4H-BaCrO$_{3}$ [No. 194]; HSE06 (remark: not the ground state; doubtful: the average over energy may be far from the value at the Fermi level itself, and can even change the other way); density of states within about 0.4 eV of the Fermi energy 0.047 states/eV per atom
MgY$_{4}$In$_{3}$ (100) [No. 139], 13.1 Å thick film; PBEsol; surface energy σ 1.07 J/m^2
RbAlO2 [I-42d], (110) surface, 15.8 Å film; r2SCAN; conduction band minimum below the vacuum level 1.26 eV
HfZrCN [No. 99], neutral antisite Zr on the Hf sublattice (next to 1 C and 5 N), 48-atom host supercell, chemical potentials taken from the elemental phases; vdW-DF3-opt1 (remark: doubtful: it includes the strain energy of another functional's geometry); formation energy E$_{f}$ -0.02 eV
K$_{2}$YO$_{6}$I [No. 225]; MACE-MPA-0 (machine-learned potential); Voigt–Reuss–Hill shear modulus 67.18 GPa; Hill Young's modulus E$_{H}$ 167.5 GPa; C11 226.8 GPa; C12 51.69 GPa; C44 56.23 GPa; VRH Poisson's ratio 0.246
Sc4Mo4B5C [P1]; OFR2 (remark: doubtful: it includes the strain energy of another functional's geometry); ΔE$_{mix}$ vs. C2/m Sc$_{2}$Mo$_{2}$C$_{3}$ and C2/m Sc$_{2}$Mo$_{2}$B$_{3}$ 10.2 meV/atom
RuCuZn$_{2}$ [No. 123], neutral vacant Ru site, 32 atoms per supercell; vdW-DF-cx; density of states within about 0.4 eV of the Fermi energy 0.387 states/eV per atom
TaOI$_{2}$, neutral vacant Ta site in a sheet, 32 atoms per supercell; PBEsol (remark: doubtful: the cell isn't fully relaxed); net spin magnetisation per cell 0.000 μ_B; largest atomic spin magnetic moment 0.000 μ_B
LiAuP$_{2}$ [No. 12], substitutional Sb impurity at the P site, 5% Sb doping; HSE06; unit-cell parameter a 9.299 Å; cell parameter along the b axis 3.294 Å; c-axis lattice parameter 5.734 Å; mean distance between the dopant and its 6 nearest neighbours 2.708 Å; volumetric strain based on volume per atom 1.775 %
hafnium indium carbide (Hf$_{2}$InC) [No. 160], (11-20) facet, 9.8 Å thick film; PBEsol; E$_{vac}$ − E$_{F}$ 3.40 eV
Sc2Al3Si2 [C2/m]; SevenNet-0 (machine-learned potential); bulk elastic modulus 87 GPa
barium disilicide (BaSi$_{2}$) [No. 191], (10-11) facet, 14.5 Å thick film; PBEsol; E$_{vac}$ − E$_{F}$ 3.22 eV
BaZn2Sb2 [P4/nmm], (100) surface, 10.1 Å film; BEEF-vdW; calculated VBM–CBM gap 0.00 eV
TiBi$_{2}$ (100) [No. 70], 4.3 Å thick film; rev-vdW-DF2 (remark: doubtful: it includes the strain energy of another functional's geometry); surface energy σ 0.80 J/m^2
hafnium(IV) nitride (Hf$_{3}$N$_{4}$) [No. 166]; r2SCAN+D3(BJ); calculated minimum vertical band gap 1.887 eV; vs experimental value: Hf3N4 (I-43d): band gap 1.8 eV (at an unstated temperature, by x-ray absorption and emission)
A15 Ta$_{3}$Sn, substitutional Ni impurity at the Ta site, sublattice concentration 1/24; r2SCAN+rVV10; substitution energy E$_{sub}$ 0.34 eV